Benchmark for Rh2O3 (R-3c)

Density. In the lab it is 8.2 g/cm³ (hexagonal, 298 K) and 8.02 g/cm³ (I, corundum, 298 K, X-ray density). Calculations give 8.03 g/cm³ with r2SCAN+U+rVV10, 7.738 g/cm³ with GGA-PBE, 7.97 g/cm³ with r²SCAN, 8.04 g/cm³ with r2SCAN+rVV10, 8.09 g/cm³ with PBE0, 7.97 g/cm³ with r2SCAN+U, 8.3 g/cm³ with HSEsol, 7.956 g/cm³ with GGA-PBEsol and 8.1 g/cm³ with HSE.

Lattice constant a. Measurements give 5.11 Å (D5_1 type (corundum)) and 5.13 Å (powder). Calculations give 5.139 Å with r²SCAN, 5.153 Å with revPBE+D3, 5.182 Å with optB88-vdW, 5.176 Å with GGA-PBE, 5.151 Å with PBE+D3, 5.105 Å with PBE0, 5.319 Å with vdW-DF2, 5.118 Å with GGA-PBEsol, 5.128 Å with r2SCAN+D3, 5.063 Å with HSEsol, 5.13 Å with MS2, 5.127 Å with r2SCAN+D4, 5.134 Å with vdW-DF-cx and 5.203 Å with revPBE.

Lattice constant c. In the lab it is 13.87 Å (corundum, low-temperature modification) and 13.82 Å (corundum type). Calculations give 14.27 Å with vdW-DF2, 13.89 Å with r²SCAN, 13.85 Å with HSE, 14.03 Å with GGA-PBE, 13.84 Å with GGA-PBEsol, 14.04 Å with rVV10, 14.09 Å with BEEF-vdW, 13.82 Å with vdW-DF-cx, 13.91 Å with MS2, 13.68 Å with LDA, 13.83 Å with r2SCAN+D3, 14.06 Å with LAK, 13.84 Å with PBE0 and 14.21 Å with BLYP.

Band gap. Experiment gives 1.22 eV (optical gap, Rh2O3-I, corundum, indirect, weak transition near 830 nm, reflectance) and 1.4 eV (I). Calculations give 0.60 eV with PBE+D3, 2.11 eV with QSGW with the vertex, on the r2SCAN structure, 2.53 eV with HSE, 0.57 eV with GGA-PBE, 0.64 eV with LDA, 0.58 eV with GGA-PBEsol, 0.98 eV with r²SCAN, 1.24 eV with LAK, on the r2SCAN structure, 0.61 eV with rev-vdW-DF2, 0.63 eV with vdW-DF-cx, 1.13 eV with LAK, 2.82 eV with B3LYP, on the r2SCAN structure, 0.56 eV with vdW-DF2 and 3.19 eV with PBEsol0.